When MoN2 in P63/mmc (+1.6% uniaxial strain along [1-100]) is calculated with PET-OMat-S (machine-learned potential), the volume is 9.7 Å³/atom.
We ran optPBE-vdW on MoCo2NiAl2 in I4mm and found that its volume is 12.3 Å³/atom.
When CaLaRu2Sn2 in P4mm is calculated with r2SCAN meta-GGA, the volume is 24.5 Å³/atom.
We ran DFT (PBEsol) on K2PdF6 in P-3m1 and found that its volume is 14.7 Å³/atom. As measured, it has a volume of 14.68 Å³/atom (diffraction).
When alpha-Sr2VO4 (+3% biaxial strain parallel to (001)) is calculated with PET-OMat-S (machine-learned potential), the volume is 14.4 Å³/atom. Experimentally, unstrained Sr2VO4 (I4/mmm) has a volume of 13.22 Å³/atom (diffraction).
We ran SevenNet-l3i5 (machine-learned potential) on LaSrPdAg in Amm2 and found that its volume is 28.8 Å³/atom.
When CsNa2LaI6 in R3 is calculated with r2SCAN meta-GGA, the volume is 45.7 Å³/atom.
When bromine monochloride (BrCl) in Cmcm (-1% biaxial strain parallel to (100)) is calculated with HSE06+D3, the volume is 32.3 Å³/atom.
When TaPdS2 in P-6m2 is calculated with LDA+SOC, the volume is 16.8 Å³/atom.
When MgZnSn2Se3Te in Cm is calculated with HSE06 hybrid DFT, the volume is 28.0 Å³/atom.
We ran DFT (PBEsol) on PdCuZn2 in P4/mmm and found that its volume is 13.1 Å³/atom.
We ran PBE0 on ZnCdHg2SeTe3 in Pmm2 and found that its volume is 31.9 Å³/atom.
We ran MACE-MPA-0 (machine-learned potential) on hafnium digermanide (HfGe2) in Cmcm (-3% biaxial strain parallel to (010)) and found that its volume is 17.3 Å³/atom. As measured, unstrained HfGe2 (Cmcm) has a volume of 18.03 Å³/atom (diffraction).
We ran SCAN+rVV10 on alumina (Al2O3) in R-3 and found that its volume is 8.8 Å³/atom. In the lab, Al2O3 (R-3c) shows a volume of 8.50 Å³/atom (diffraction).
We ran r2SCAN meta-GGA on Cd3Hg2SeTe4 in R3m (-2.4% biaxial strain parallel to (10-10)) and found that its volume is 33.2 Å³/atom.
When Mg2SrO3 in P-3m1 is calculated with r2SCAN meta-GGA, the volume is 11.7 Å³/atom.
When HfAuZn4 in P6/mmm is calculated with r2SCAN meta-GGA, the volume is 15.8 Å³/atom.
We ran DFT-LDA on Na3AlP2 in Ibam and found that its volume is 21.3 Å³/atom. As measured, it has a volume of 22.63 Å³/atom (diffraction).
We ran MS-PBEl on GaAl3N3As in Pm (uniaxially strained by +1.6% along [100]) and found that its volume is 13.5 Å³/atom.
When LuSc3In2N6 in P3m1 is calculated with DFT (PBEsol), the volume is 11.9 Å³/atom.
When CaPtGe in Imm2 (P = 3 GPa) is calculated with r2SCAN meta-GGA, the volume is 19.2 Å³/atom. As measured, CaPtGe (Pnma) at ambient pressure has a volume of 19.59 Å³/atom (diffraction).
When AuNbF6 in Fm-3m is calculated with SCAN+rVV10, the volume is 20.6 Å³/atom.
We ran HSE06 hybrid DFT on Hg4MgS4Se in R3m and found that its volume is 26.0 Å³/atom.
When Rb2In4IClBr4 in Cmmm is calculated with mBEEF, the volume is 40.9 Å³/atom.